{"compound": "CaF2", "space_group": "Pnma", "experimental value": "CaF2 (fluorite, Fm-3m): smallest direct gap = 11.7 eV (single crystal, Γ15-Γ1 interband transition, above exciton peak, reflection spectra)", "method": "PBE", "computed smallest direct gap [eV]": 7.470}
{"compound": "TiSiC₂", "space_group": "P3m1", "system": "+1% biaxial strain in the (0001) plane", "method": "PBEsol", "strain normal to the (0001) plane [%]": -0.602}
{"compound": "Sb₂S₃", "system": "freestanding sheet", "method": "r²SCAN", "electron affinity [eV]": 4.2}
{"compound": "ordered Mg₀.₅Cd₀.₅O", "space_group": "P3m1", "method": "PBEsol+D3", "remark": "doubtful: it includes the strain energy of another functional's geometry", "formation energy [eV per atom]": -1.8}
{"compound": "Hf₃SiO₈", "space_group": "P2/m", "method": "PBE", "volume [Å³ per atom]": 12}
{"compound": "BP", "space_group": "F4̄3m", "system": "on the lattice of BAs", "experimental value": "unstrained BP (zinc blende, F-43m): highest zone-centre phonon = 794 cm⁻¹ (300 K, Raman scattering)", "method": "LDA", "remark": "without LO-TO splitting", "highest zone-center phonon [cm⁻¹]": 692}
{"compound": "GaAlP2", "space_group": "P3m1", "system": "P3m1 order with 38% unlike pairs", "method": "PET-OMat-S (machine-learned potential)", "volume [Å³ per atom]": 21}
{"compound": "ordered YSc₂.₅In₀.₅N₄", "space_group": "P4/mmm", "method": "PBEsol", "elastic constant C33 [GPa]": 372.6, "elastic constant C44 [GPa]": 138.1, "Poisson's ratio (Hill average)": 0.217, "longitudinal speed of sound in a polycrystal [km/s]": 8.371, "transverse speed of sound in a polycrystal [km/s]": 5.035, "elastic Debye temperature [K]": 720.3}
{"compound": "ordered GaSe₀.₆₂₅S₀.₃₇₅", "space_group": "P3m1", "method": "PBE+D3(BJ)", "electron effective mass [electron masses]": 0.17}
{"compound": "Ta₂BaLi₂O₇", "space_group": "I4/mmm", "method": "PBEsol", "elastic constant C13 [GPa]": 64.72, "elastic constant C33 [GPa]": 96.30, "elastic constant C44 [GPa]": 81.96, "Poisson's ratio (Hill average)": 0.216, "longitudinal speed of sound in a polycrystal [km/s]": 5.594, "transverse speed of sound in a polycrystal [km/s]": 3.367}
{"compound": "Co2RuNi", "space_group": "Cmmm", "method": "MACE-MPA-0 (machine-learned potential)", "shear modulus (Hill average) [GPa]": 120.4, "Young's modulus (Hill average) [GPa]": 306.0, "Poisson's ratio (Hill average)": 0.270, "longitudinal speed of sound in a polycrystal [km/s]": 6.275, "transverse speed of sound in a polycrystal [km/s]": 3.521, "elastic Debye temperature [K]": 511.5}
{"compound": "H₂O", "space_group": "P4₂nm", "system": "+2.4% uniaxial strain along [001]", "method": "r2SCAN+D3(BJ)", "hole mass (harmonic mean over directions) [m_e]": 2.290, "energy relative to the unstrained cell [meV/atom]": 0.149, "uniaxial stress, positive in tension [GPa]": 0.553}
{"compound": "ordered Hf₀.₈Zr₀.₂N", "space_group": "Immm", "method": "PBEsol", "density of states within about 0.2 eV of the Fermi level [states/eV per atom]": 0.283}
{"compound": "Nb2Mo5", "space_group": "Fmmm", "method": "PBEsol", "density of states within about 0.2 eV of the Fermi level [states/eV per atom]": 0.533}
{"compound": "TaZrPb₂O₆", "space_group": "P4/mmm", "system": "-1.5% biaxial strain in the (001) plane", "method": "r²SCAN", "computed band gap [eV]": 0.0}
{"compound": "Zn₂MgTe₃", "space_group": "P3m1", "method": "r²SCAN", "computed smallest direct gap [eV]": 1.977}
{"compound": "2H-SnS₂", "experimental value": "smallest direct gap = 2.88 eV (optical measurement)", "method": "GW (G0W0 from PBE)", "computed smallest direct gap [eV]": 2.629}
{"compound": "Co₁₃Fe₄Ho₂", "space_group": "R3m", "method": "PBE", "lattice constant a [Å]": 8.305, "lattice constant c [Å]": 12.18}
{"compound": "Sc2InAlN4", "space_group": "Cmmm", "system": "-1% uniaxial strain along [100]", "method": "PBEsol", "computed smallest direct gap [eV]": 0.885}
{"compound": "Al₂GaBN₄", "space_group": "Cm", "method": "r2SCAN+rVV10", "electron effective mass [electron masses]": 0.38}
{"compound": "NbK₃O₈", "space_group": "I4̄2m", "experimental value": "highest zone-centre phonon = 840 cm⁻¹ (powder, room-temperature Raman)", "method": "PBEsol", "remark": "without LO-TO splitting", "highest zone-center phonon [cm⁻¹]": 913}
{"compound": "Mn₂CuAgSb₂", "space_group": "P4̄m2", "system": "-0.75% biaxial strain in the (001) plane", "method": "PBEsol", "strain normal to the (001) plane [%]": 0.707}
{"compound": "ordered Ga₀.₅Al₀.₅As", "space_group": "Cm", "system": "+1.6% biaxial strain in the (100) plane, other dimensions held", "method": "PET-MAD-S 1.6 (machine-learned potential)", "energy relative to the unstrained cell [meV/atom]": 6.097, "mean in-plane stress, positive in tension [GPa]": 2.572}
{"compound": "VAlO₂Se₂", "space_group": "P6̄m2", "system": "at 2 GPa", "method": "PBE+D3(BJ)", "magnetic moment [μB per atom]": 0.1}